ZnSnO3 (zinc metastannate) (No. 12) by LDA (remark: doubtful: it includes the strain energy of another functional's geometry) => formation energy per atom -1.70 eV atom⁻¹
LuF3 (lutetium fluoride) (No. 165), +3.6% uniaxial strain along [0001], other dimensions held by GGA-PBE => theoretical smallest direct gap 7.939 eV
LuInGa2O6 (No. 164), on the lattice of ScInGa2O6 by GGA-PBEsol => lowest optical-branch frequency at the BZ center (negative for an imaginary mode) 78.00 cm⁻¹
luzonite-type In0.25Ga0.75As by GGA-PBEsol => a-axis length 5.767 angstrom, ρ 5.400 g cm⁻³, average nearest-neighbor distance 2.483 angstrom, distance from arsenic to the closest atom in its first coordination shell 2.467 angstrom, longest As–X distance (X = first-shell neighbor) 2.592 angstrom
Hf2ZrC3 (No. 10) by GGA-PBE => electronic density of states near the Fermi level (within about 0.4 eV) 0.145 states/eV per atom
ZrPtSe4 (No. 13), +0.5% biaxial strain in the (100) plane by PET-MAD-S 1.6+D3(BJ) (machine-learned potential) (remark: without LO-TO splitting) => highest-frequency Γ mode without LO–TO splitting 243 cm⁻¹
cubic SrVO3 (No. 221), at 12 GPa by PBE+U (remark: doubtful) => largest atomic spin magnetic moment 1.107 Bohr magnetons
Ba2LaTaO6 (No. 12), -2% biaxial strain in the (001) plane by PET-MAD-S 1.6 (machine-learned potential) => mean atomic volume 15.8 Å3/atom
MgTi11Si8 (No. 83), -1.6% biaxial strain in the (001) plane by r²SCAN => electronic density of states near the Fermi level (within about 0.4 eV) 0.686 states/eV per atom
Ni4B3 (Pnma), -0.8% biaxial strain in the (010) plane by GGA-PBEsol => electronic density of states near the Fermi level (within about 0.4 eV) 0.339 states/eV per atom, strain energy 1.168 meV per atom, half-trace of the in-plane stress tensor (compression negative) -2.759 GPa
CuScCl4 (No. 10), on the lattice of CuInCl4 by PBE+D3(BJ) (remark: doubtful) => electron effective mass m* 1.83 m_0
Ba2NaReO6 (Fm-3m) by HSE06 => theoretical bandgap energy 3.14 eV
ordered Sn0.5Ge0.5C7 (No. 38) by SevenNet-0 (machine-learned potential) => lowest optical-branch frequency at the BZ center (negative for an imaginary mode) 162.3 cm⁻¹
Fe2Co3Ni3 (No. 115), -2.4% biaxial strain in the (001) plane by MACE-MPA-0 (machine-learned potential) => mean atomic volume 11.0 Å3/atom
Al3BN4 (No. 8) by HSE06@PBE => theoretical bandgap energy 5.15 eV
ZrNbN2 (No. 123) by r²SCAN => electronic density of states near the Fermi level (within about 0.2 eV) 0.452 states/eV per atom
ordered Ge0.75Si0.25 (No. 187), +2% uniaxial strain along [0001] by Tersoff (force field) => mean atomic volume 22.2 Å3/atom
Cs2AgAsBr6 (No. 123) by PET-MAD-S 1.6 (machine-learned potential) => incompressibility 24 GPa
CsSnBrCl2 perovskite (No. 123) by GGA-PBE => formation energy per atom -1.44 eV atom⁻¹
Li4CaCdGe2 (No. 166), +2% biaxial strain in the (0001) plane by GGA-PBE => out-of-plane strain ε_⊥ for the (0001) orientation -1.278 %
CdBi4Te7 (No. 164) by GLLB-SC => orientationally averaged effective hole mass (harmonic average) 0.196 m_0
ZrPdSe4 (No. 10), +1.2% uniaxial strain along [001] by rev-vdW-DF2 => mean atomic volume 22.7 Å3/atom
α-tin by GFN1-xTB (tight binding) => mean atomic volume 34.4 Å3/atom; vs observed: volume 34.19 Å³/atom (diffraction)
ordered Ge0.5Si2.5N4 (No. 6), +2.25% shear strain between [001] and [010] by PBE0@PBE => theoretical bandgap energy 6.17 eV